Calculated properties

According to DD-RSH-CAM, Pm2O3 (P-3m1) (remark: 4f levels left out) has a calculated band-gap energy of 6.2 eV. According to PET-OMat-S (machine-learned potential), Pd3Au2In2 (C2/m) has an enthalpy of formation of -0.4 eV atom⁻¹. At the r²SCAN+rVV10 level, YCoC (P42/mmc) shows a net magnetic moment μ of 0.4 μB/atom. According to WC, PdIn5 (P4/mmm) has an electronic density of states near the Fermi level (within about 0.2 eV) of 0.384 states/eV per atom. At the DFT (PBEsol) level, YIn2Ga2P5 (Immm) shows an enthalpy of formation of -0.3 eV atom⁻¹. According to HSE12s, cubic CaRuO3 (Pm-3m) has a volume per atom of 11 Å³/atom. In the lab, CaRuO3 (Pnma) shows a volume of 11.29 Å³/atom (diffraction). According to r2SCAN meta-GGA, V4O9 (Pnma) has a spin polarisation of the electronic states near the Fermi level of 91.95 % and a maximum spin magnetic moment on a single atom of 0.995 μ_B. At the MACE-MPA-0 (machine-learned potential) level, Mn3Pb (P4mm) (remark: doubtful) shows a bulk modulus B of 65 GPa. At the DFT-LDA level, LiBiS (P21/m) shows a bulk modulus B of 27 GPa. According to DFT (PBEsol), V2PdPtGe2 (Pmc21) (remark: not the ground state) has an electronic density of states near the Fermi level (within about 0.4 eV) of 0.803 states/eV per atom, a spin polarisation of the electronic states near the Fermi level of 34.33 % and a maximum spin magnetic moment on a single atom of 0.955 μ_B. At the SevenNet-0 (machine-learned potential) level, InYSe2 (Cmme) shows an enthalpy of formation of -1.2 eV atom⁻¹. According to MACE-MPA-0 (machine-learned potential), TiNi6Ge6 (P6/mmm) (remark: without LO-TO splitting) has a highest phonon wavenumber at q = 0 (without LO–TO splitting) of 340 cm-1.